{"formula": "WMo2SiN2", "sg": "P4mm, tetragonal", "xc": "sX-LDA", "theoretical bandgap [eV]": 0.00}
{"formula": "InGaAlP3", "sg": "I4mm", "xc": "HSE06", "theoretical bandgap [eV]": 0.00}
{"formula": "Mn4NiGa5", "sg": "P4/mmm, tetragonal", "case": "on the lattice of Mn4NiAl5", "xc": "PBEsol", "theoretical bandgap [eV]": 0.00}
{"formula": "LaAuCuGa2", "sg": "P4/nmm, tetragonal", "case": "+1% biaxial strain in the (001) plane, other dimensions held", "xc": "r2SCAN", "theoretical bandgap [eV]": 0.00}
{"formula": "cinnabar (HgS)", "xc": "DD-r2SCANH", "theoretical bandgap [eV]": 2.72, "experimental value": "band gap 2.03 eV (α (cinnabar), 298 K, direct)"}
{"formula": "Y3Ru2In", "sg": "P4/mmm, tetragonal", "case": "-1% uniaxial strain along [100]", "xc": "HSE06", "theoretical bandgap [eV]": 0.00}
{"formula": "C11H8BrN3O", "sg": "P-1, triclinic", "case": "at 2 GPa", "xc": "RS-DDH", "theoretical bandgap [eV]": 4.05}
{"formula": "Ta2V", "sg": "I4/mmm, tetragonal", "xc": "HSE12", "theoretical bandgap [eV]": 0.00}
{"formula": "LaCoSbS", "sg": "R-3m", "xc": "PBEsol", "theoretical bandgap [eV]": 0.00}
{"formula": "Ta2Nb3Au", "sg": "Cmmm, orthorhombic", "xc": "HSE06", "theoretical bandgap [eV]": 0.00}
{"formula": "Co5In2Ni", "sg": "R3m, rhombohedral", "case": "-2% biaxial strain in the (10-10) plane", "xc": "HSE06", "theoretical bandgap [eV]": 0.00}
{"formula": "CI3F", "sg": "Pnma", "xc": "r2SCAN0", "theoretical bandgap [eV]": 3.71}
{"formula": "TaCoNi2Al4", "sg": "P4/mmm", "xc": "HSE06", "theoretical bandgap [eV]": 0.00}
{"formula": "beta-InSe", "case": "+1% uniaxial strain along [0001]", "xc": "DD-r2SCANH", "theoretical bandgap [eV]": 1.65, "experimental value": "unstrained InSe (P63/mmc): band gap 1.28 eV"}
{"formula": "C22H12S2", "sg": "P2_1, monoclinic", "case": "+4.5% shear strain between [010] and [100]", "xc": "GW (G0W0@PBEsol)", "remark": "doubtful: the cells may differ in a second way, such as a distortion that only some of them made, so their differences needn't come from the stated change", "theoretical bandgap [eV]": 2.74}
{"formula": "Li4HF3", "sg": "Pm-3m, cubic", "case": "-0.75% uniaxial strain along [111]", "xc": "TPSSh", "theoretical bandgap [eV]": 8.37}
{"formula": "C4H8N2O4", "sg": "C2/m, monoclinic", "case": "+3.6% shear strain between [100] and [010]", "xc": "rVV10", "theoretical bandgap [eV]": 2.69}
{"formula": "Pt2CoPdNi4Si4", "sg": "Amm2, orthorhombic", "case": "+1% biaxial strain in the (001) plane", "xc": "PBEsol", "theoretical bandgap [eV]": 0.00}
{"formula": "PbAl2SnO6", "sg": "P4/mmm, tetragonal", "xc": "HSE06", "theoretical bandgap [eV]": 0.00}
{"formula": "Bi2Se2Te", "sg": "R3m, rhombohedral", "case": "+3% biaxial strain in the (0001) plane, other dimensions held", "xc": "r2SCAN+D3(BJ)", "theoretical bandgap [eV]": 0.58, "experimental value": "unstrained Bi2Se2Te (alloy, R-3m): band gap 0.25 eV (ARPES at 10-80 K)"}
{"formula": "Ba2PbTiO6", "sg": "Fm-3m, cubic", "xc": "GLLB-SC", "theoretical bandgap [eV]": 3.34}
{"formula": "chalcopyrite CuAlSe2", "case": "+3% biaxial strain in the (100) plane", "xc": "DD-r2SCANH", "theoretical bandgap [eV]": 2.22, "experimental value": "unstrained CuAlSe2 (I-42d): band gap 2.6 eV"}
{"formula": "Ge2Si11C", "sg": "Imm2, orthorhombic", "xc": "HSE06", "theoretical bandgap [eV]": 0.42}
{"formula": "ordered Ga0.8Al0.2P", "sg": "I-4m2, tetragonal", "case": "at 4.5 GPa", "xc": "WC", "theoretical bandgap [eV]": 1.39}
{"formula": "Na2TiF6", "sg": "P-31m", "xc": "MS-B86bl", "theoretical bandgap [eV]": 5.23}
{"formula": "TaTi5", "sg": "P6/mmm, hexagonal", "xc": "r2SCAN+rVV10", "theoretical bandgap [eV]": 0.00}
{"formula": "Ba3Mg3In2Ga", "sg": "P-62m, hexagonal", "case": "+3% biaxial strain in the (11-20) plane, other dimensions held", "xc": "r2SCAN+SOC", "theoretical bandgap [eV]": 0.00}
{"formula": "LuN2", "sg": "Fm-3m", "xc": "r2SCAN", "theoretical bandgap [eV]": 0.00}
{"formula": "ordered In0.4Al0.6As0.2Sb0.8", "sg": "R3m, rhombohedral", "case": "on the lattice of In2Ga3AsSb4", "xc": "HISS+SOC", "theoretical bandgap [eV]": 0.56}
{"formula": "hR3-CaSi2", "xc": "LAK", "theoretical bandgap [eV]": 0.00, "experimental value": "band gap 0 eV (3-layer polytype, metallic, no gap)"}
{"formula": "BaFe2Ga5", "sg": "Immm", "xc": "r2SCAN", "theoretical bandgap [eV]": 0.00}
{"formula": "La2Co17", "sg": "R-3m, rhombohedral", "xc": "HSE06", "theoretical bandgap [eV]": 0.00}